| Compound | Symmetry | Theory | Remark | Highest zone-center phonon [cm-1] | measured |
|---|---|---|---|---|---|
| MoTiGdNaO₆ | P2₁ | r2SCAN+U | without LO-TO splitting | 765 | - |
| MgTi2O5 | C2/c | r²SCAN | without LO-TO splitting | 787 | MgTi2O5 (alloy, Cmcm): highest zone-centre phonon 784.4 cm⁻¹ (Raman) |
| ordered CdSe₀.₇₅S₀.₂₅ | Pmn2₁ | HSEsol | without LO-TO splitting | 276 | - |
| Sr2HfO4 | Pbca | r²SCAN | without LO-TO splitting | 815 | - |
| lanthanum(III) tungstate (La₂W₃O₁₂) | Pbcn | r2SCAN0 | without LO-TO splitting | 1042 | La2W3O12 (alpha, modulated scheelite-type, C2/c): highest zone-centre phonon 950 cm⁻¹ (powder, 300 K, Raman scattering) |
| Mg₃K₂Te₄ | Cm | r2SCAN+rVV10 | without LO-TO splitting | 312 | - |
| LiCr(TeO3)2 | P3 | r2SCAN+U | without LO-TO splitting | 847 | - |
| NdNbO4 | I41/amd | r2SCANh | without LO-TO splitting | 906 | - |
| calcium titanium trioxide (CaTiO₃) | Pbcm | r2SCANh | without LO-TO splitting | 845 | - |
| AlCrO₄H₂ | Pm | r2SCAN+U | without LO-TO splitting | 2644 | - |
| ordered W₀.₅Mo₀.₅O₃ | P1̄ | r2SCAN+U | without LO-TO splitting | 1052 | - |
| HfY₇La₇BaO₂₄ | P1 | r²SCAN | without LO-TO splitting | 656 | - |
| Al₆ScN₇ | P6₃ | r²SCAN | without LO-TO splitting | 806 | - |
| Sr₄Hf₃SiB₈O₂₄ | R3̄ | r²SCAN | without LO-TO splitting | 1405 | - |
| Cs₄Al₂O₆ | C2 | r2SCAN0 | without LO-TO splitting | 963 | - |
| calcium titanosilicate (CaTiSiO₅) | C2/c | PBE0 | without LO-TO splitting | 1003 | - |
| ordered In₀.₅Ga₁.₅O₃ | Cm | r²SCAN | without LO-TO splitting | 769 | - |
| VNbTiO₆ | Pc | r²SCAN | without LO-TO splitting | 811 | - |
| ordered ZnI₂.₅Cl₀.₅ | P2₁/m | r2SCANh | without LO-TO splitting | 299 | - |
| AlGaScN₃ | Cc | r²SCAN | without LO-TO splitting | 710 | - |
| InSi2P | P21/m | r2SCAN+rVV10 | without LO-TO splitting | 495 | - |
| SnYNaS₄ | P2/c | HSEsol | without LO-TO splitting | 316 | - |
| calcite LuBO3 | R-3c | r²SCAN | without LO-TO splitting | 1248 | - |
| Lu₄B₆O₁₅ | R3 | r²SCAN | without LO-TO splitting | 1342 | - |
| wurtzite lanthanum mononitride | - | r²SCAN | without LO-TO splitting | 388 | - |
| V₂Nb₃Al₁₀Li₅N₂₀ | P2₁ | r²SCAN | without LO-TO splitting | 923 | - |
| Li₂HfC₃N₆ | R3̄c | r2SCANh | without LO-TO splitting | 2318 | - |
| CsCuZnTiS4 | P2 | HSEsol | without LO-TO splitting | 442 | - |
| HgBeSi₂As₄ | I4̄ | HSEsol | without LO-TO splitting | 494 | - |
| Mo₅Cu₄O₁₇ | P1̄ | r²SCAN | without LO-TO splitting | 909 | - |
| TaMgLaO₅ | P4/nmm | r²SCAN | without LO-TO splitting | 960 | - |
| TaLuRa₂O₆ | Fm3̄m | PBE0 | without LO-TO splitting | 805 | - |